DFT results

Crystal, Symmetry, System, observed, Functional, Result
trigonal BaGe2, #164, -, -, PET-OMAD-S (machine-learned potential), isotropic shear modulus μ (Hill approximation) 28.21 GPa; Hill Young's modulus EH 70.11 GPa; elastic tensor component C11 84.62 GPa; elastic tensor component C12 25.80 GPa; elastic tensor component C13 30.89 GPa; elastic tensor component C33 66.06 GPa
zinc-blende ZnSe, F-43m, -, "shear modulus 29.1 GPa, Young's modulus 67 GPa (polycrystal, standard CVD), C11 87.2 GPa (zinc blende), C12 48.81 GPa (single crystal), C44 44.1 GPa (298 K)", PBEsol, isotropic shear modulus μ (Hill approximation) 28.81 GPa; Hill Young's modulus EH 75.40 GPa; elastic tensor component C11 89.46 GPa; elastic tensor component C12 53.60 GPa; elastic tensor component C44 39.60 GPa
CaCu5-type LaCu5, -, -, -, PET-OMAD-S (machine-learned potential), isotropic shear modulus μ (Hill approximation) 31.25 GPa; Hill Young's modulus EH 84.82 GPa; elastic tensor component C11 138.0 GPa; elastic tensor component C12 76.59 GPa; elastic tensor component C13 76.11 GPa; elastic tensor component C33 157.7 GPa
Sn2GeSi, P-4m2, -, -, RPBE, isotropic shear modulus μ (Hill approximation) 31.29 GPa; Hill Young's modulus EH 76.63 GPa; elastic tensor component C11 91.55 GPa; elastic tensor component C12 16.99 GPa; elastic tensor component C13 30.78 GPa; elastic tensor component C33 77.10 GPa
rhombohedral Ga2Se3, #167, -, Ga2Se3 (F-43m): Young's modulus 60.5 GPa (Berkovich nanoindentation), PBEsol, isotropic shear modulus μ (Hill approximation) 19.10 GPa; Hill Young's modulus EH 52.74 GPa; elastic tensor component C11 115.8 GPa; elastic tensor component C12 69.68 GPa; elastic tensor component C13 43.78 GPa; elastic tensor component C33 118.7 GPa
3R-AgInO2, -, "(0001) biaxial strain, ε = -1%", -, PBEsol, isotropic shear modulus μ (Hill approximation) 31.45 GPa; Hill Young's modulus EH 87.37 GPa; elastic tensor component C11 181.1 GPa; elastic tensor component C12 80.09 GPa; elastic tensor component C13 94.14 GPa
rhombohedral CsBiSe2, #166, -, -, PBEsol, isotropic shear modulus μ (Hill approximation) 19.16 GPa; Hill Young's modulus EH 48.61 GPa; elastic tensor component C11 60.20 GPa; elastic tensor component C12 16.78 GPa; elastic tensor component C13 24.77 GPa
tetragonal TiNbCP, #123, -, -, MACE-MPA-0 (machine-learned potential), isotropic shear modulus μ (Hill approximation) 115.0 GPa; Hill Young's modulus EH 291.9 GPa; elastic tensor component C11 367.6 GPa; elastic tensor component C12 228.2 GPa; elastic tensor component C13 76.27 GPa; elastic tensor component C33 410.9 GPa
cubic WV2, #227, -, -, PET-MAD-S 1.6 (machine-learned potential), isotropic shear modulus μ (Hill approximation) 78.82 GPa; Hill Young's modulus EH 209.6 GPa; elastic tensor component C11 327.9 GPa; elastic tensor component C12 143.3 GPa; elastic tensor component C44 70.93 GPa; ν_VRH 0.330
trigonal BaGaGeH, #156, -, -, PBEsol, isotropic shear modulus μ (Hill approximation) 39.00 GPa; Hill Young's modulus EH 92.75 GPa; elastic tensor component C11 123.3 GPa; elastic tensor component C12 23.31 GPa; elastic tensor component C13 27.48 GPa
antiperovskite Sr3NSb, -, -, -, PET-OMAD-S (machine-learned potential), isotropic shear modulus μ (Hill approximation) 44.01 GPa; Hill Young's modulus EH 102.2 GPa; elastic tensor component C11 114.3 GPa; elastic tensor component C12 18.33 GPa; elastic tensor component C44 41.52 GPa; highest Γ-point phonon frequency of the simulation cell 244.6 cm⁻¹
tetragonal Nb2W2C3, #139, -, -, SevenNet-0 (machine-learned potential), isotropic shear modulus μ (Hill approximation) 76.78 GPa; Hill Young's modulus EH 213.4 GPa; elastic tensor component C11 556.1 GPa; elastic tensor component C12 237.6 GPa; elastic tensor component C13 221.9 GPa; elastic tensor component C33 443.4 GPa
PbSb2O6, P-31m, -, -, PBEsol, isotropic shear modulus μ (Hill approximation) 45.91 GPa; Hill Young's modulus EH 119.8 GPa; elastic tensor component C11 227.4 GPa; elastic tensor component C12 113.3 GPa; elastic tensor component C13 60.21 GPa
frankdicksonite (BaF2), -, -, "shear modulus 25.5 GPa, Young's modulus 65 GPa (cubic, 293 K, polycrystal average from single-crystal data), C11 90 GPa (300 K), C12 41 GPa (frankdicksonite, single crystal, 298 K), C44 25.7 GPa (C1, single crystal, 300 K)", PBEsol, isotropic shear modulus μ (Hill approximation) 25.94 GPa; Hill Young's modulus EH 68.36 GPa; elastic tensor component C11 96.64 GPa; elastic tensor component C12 45.59 GPa; elastic tensor component C44 26.21 GPa
GeC, R-3m, -, -, PBEsol, isotropic shear modulus μ (Hill approximation) 133.1 GPa; Hill Young's modulus EH 314.1 GPa; elastic tensor component C11 381.9 GPa; elastic tensor component C12 70.22 GPa; elastic tensor component C13 36.78 GPa
tetragonal AgCuAl2, #123, -, -, PET-OMat-S (machine-learned potential), isotropic shear modulus μ (Hill approximation) 20.10 GPa; Hill Young's modulus EH 56.23 GPa; elastic tensor component C11 154.4 GPa; elastic tensor component C12 58.44 GPa; elastic tensor component C13 76.27 GPa; elastic tensor component C33 107.2 GPa
tetragonal CaCu2Si2, #139, -, -, PET-OMAD-S (machine-learned potential), isotropic shear modulus μ (Hill approximation) 60.41 GPa; Hill Young's modulus EH 149.8 GPa; elastic tensor component C11 174.4 GPa; elastic tensor component C12 39.44 GPa; elastic tensor component C13 63.33 GPa; elastic tensor component C33 186.8 GPa
Heusler TiRu2Al, #225, -, -, PET-OMAD-S (machine-learned potential), isotropic shear modulus μ (Hill approximation) 96.40 GPa; Hill Young's modulus EH 249.7 GPa; elastic tensor component C11 336.4 GPa; elastic tensor component C12 136.3 GPa; elastic tensor component C44 94.05 GPa; ν_VRH 0.295
zinc-blende AlSb, -, -, "shear modulus 32.5 GPa (isotropic average), Young's modulus 83 GPa (polycrystal, 298 K), C11 89.4 GPa (300 K), C12 44.27 GPa (single crystal, 300 K), C44 40.76 GPa", PBEsol, isotropic shear modulus μ (Hill approximation) 28.74 GPa; Hill Young's modulus EH 73.19 GPa; elastic tensor component C11 80.40 GPa; elastic tensor component C12 40.58 GPa; elastic tensor component C44 36.75 GPa
trigonal PtCuAl3, #156, -, -, SevenNet-0 (machine-learned potential), isotropic shear modulus μ (Hill approximation) 27.36 GPa; Hill Young's modulus EH 76.51 GPa; elastic tensor component C11 166.5 GPa; elastic tensor component C12 107.5 GPa; elastic tensor component C13 94.22 GPa; elastic tensor component C33 205.4 GPa
anatase TiO2, I41/amd, -, "TiO2 (P42/mnm): shear modulus 111.5 GPa (polycrystal, 298 K, density 4250 kg/m3, read from graph); TiO2 (rutile, P42/mnm): Young's modulus 290 GPa", PET-OMAD-S (machine-learned potential), isotropic shear modulus μ (Hill approximation) 54.05 GPa; Hill Young's modulus EH 148.1 GPa; elastic tensor component C11 359.6 GPa; elastic tensor component C12 143.7 GPa; elastic tensor component C13 148.4 GPa; elastic tensor component C33 196.8 GPa
orthorhombic Sc2InN3, #71, -, -, PBEsol, isotropic shear modulus μ (Hill approximation) 127.9 GPa; Hill Young's modulus EH 316.4 GPa; ν_VRH 0.237; vL (polycrystal) 7.941 km s⁻¹; polycrystalline transverse sound velocity 4.662 km s⁻¹
zircon-type LuPO4, -, -, "shear modulus 73.3 GPa (Hill average of elastic constants measured by Brillouin scattering), Young's modulus 192.1 GPa (Hill average of elastic constants measured by Brillouin scattering), C11 320 GPa (Brillouin scattering), C12 36 GPa (Brillouin scattering), C13 115 GPa (Brillouin scattering), C33 382 GPa (Brillouin scattering)", PBEsol, isotropic shear modulus μ (Hill approximation) 72.13 GPa; Hill Young's modulus EH 187.7 GPa; elastic tensor component C11 294.4 GPa; elastic tensor component C12 33.23 GPa; elastic tensor component C13 104.2 GPa; elastic tensor component C33 381.4 GPa
hexagonal Lu, #194, -, "shear modulus 27.2 GPa (hcp, 300 K), Young's modulus 68.6 GPa, C11 86.23 GPa (single crystal, ultrasonic), C12 32 GPa (hcp, single crystal, 300 K, adiabatic), C13 28 GPa (single crystal, ultrasonic), C33 80.86 GPa (hcp, single crystal, 300 K)", PBEsol, isotropic shear modulus μ (Hill approximation) 35.48 GPa; Hill Young's modulus EH 86.39 GPa; elastic tensor component C11 99.49 GPa; elastic tensor component C12 30.12 GPa; elastic tensor component C13 23.94 GPa; elastic tensor component C33 103.8 GPa
cubic Ca3CdO4, #221, -, -, PBEsol, isotropic shear modulus μ (Hill approximation) 73.51 GPa; Hill Young's modulus EH 183.5 GPa; highest Γ-point phonon frequency of the simulation cell 378.9 cm⁻¹; mixing energy relative to CdO and CaO in the Fm-3m structure -13.23 meV/atom; ν_VRH 0.248; vL (polycrystal) 6.918 km s⁻¹
L10 TiGa, -, -, -, MACE-MPA-0 (machine-learned potential), isotropic shear modulus μ (Hill approximation) 71.30 GPa; Hill Young's modulus EH 179.1 GPa; elastic tensor component C11 208.0 GPa; elastic tensor component C12 52.73 GPa; elastic tensor component C13 99.15 GPa; elastic tensor component C33 184.4 GPa
trigonal Ru2RhAl3, #164, -, -, PBEsol, isotropic shear modulus μ (Hill approximation) 122.2 GPa; Hill Young's modulus EH 309.0 GPa; highest Γ-point phonon frequency of the simulation cell 341.3 cm⁻¹; mixing energy relative to RuAl and RhAl in the Pm-3m structure -26.56 meV/atom; ν_VRH 0.264; vL (polycrystal) 6.847 km s⁻¹
HgTe, F-43m, at 2 GPa, "HgTe (F-43m) at ambient pressure: shear modulus 14.6 GPa (290 K, Hill average from single-crystal stiffnesses), Young's modulus 39.4 GPa (290 K, Hill average from single-crystal stiffnesses), C44 21.16 GPa (single crystal, 290 K, ultrasonic), Poisson's ratio 0.344 (isotropic average of measured elastic constants); HgTe (zincblende, F-43m) at ambient pressure: C11 54.8 GPa (290 K), C12 38.1 GPa (290 K)", PBEsol, isotropic shear modulus μ (Hill approximation) 13.42 GPa; Hill Young's modulus EH 37.07 GPa; elastic tensor component C11 61.64 GPa; elastic tensor component C12 47.06 GPa; elastic tensor component C44 20.18 GPa; ν_VRH 0.381
Ba4TeS3, Pm-3m, -, -, PET-OMAD-S (machine-learned potential), isotropic shear modulus μ (Hill approximation) 21.80 GPa; Hill Young's modulus EH 55.53 GPa; highest Γ-point phonon frequency of the simulation cell 152.3 cm⁻¹; mixing energy relative to BaS and BaTe in the Fm-3m structure 70.11 meV/atom; ν_VRH 0.274; vL (polycrystal) 3.890 km s⁻¹
trigonal Sc2AlN3, #156, -, -, PBEsol, isotropic shear modulus μ (Hill approximation) 52.05 GPa; Hill Young's modulus EH 140.8 GPa; elastic tensor component C11 254.1 GPa; elastic tensor component C12 111.2 GPa; elastic tensor component C13 100.2 GPa
AlB2, P6/mmm, -, Young's modulus 500 GPa (platelet), PET-OMAD-S (machine-learned potential), isotropic shear modulus μ (Hill approximation) 104.8 GPa; Hill Young's modulus EH 264.6 GPa; elastic tensor component C11 564.4 GPa; elastic tensor component C12 97.28 GPa; elastic tensor component C13 -0.44 GPa; elastic tensor component C33 394.0 GPa
tetragonal K2MgI4, #139, -, -, PBE, isotropic shear modulus μ (Hill approximation) 5.31 GPa; Hill Young's modulus EH 13.99 GPa; elastic tensor component C11 22.91 GPa; elastic tensor component C12 5.45 GPa; elastic tensor component C13 8.74 GPa